YbAl2 (Fd-3m): calculated and measured properties

Poisson's ratio
- lab: 0.102
- calculated, DFT (r2SCAN): 0.19

Lattice constant a
- lab: 7.884 Å (powder XRD)
- lab: 7.88 Å (MgCu2 type (C15))
- lab: 7.877 Å (Cu2Mg type)
- calculated, OFR2: 7.772 Å
- calculated, AM05: 7.78 Å
- calculated, rev-vdW-DF2: 7.83 Å
- calculated, PBE+D3: 7.762 Å
- calculated, r2SCAN+D3: 7.775 Å
- calculated, B3LYP: 8.03 Å
- calculated, hybrid DFT (HSE06): 7.974 Å
- calculated, DFT (LDA): 7.696 Å
- calculated, DFT-PBEsol: 7.787 Å
- calculated, BEEF-vdW: 7.883 Å
- calculated, BLYP: 7.992 Å
- calculated, DFT (r2SCAN): 7.825 Å
- calculated, HSE06+D3: 7.801 Å
- calculated, DFT-PBE: 7.869 Å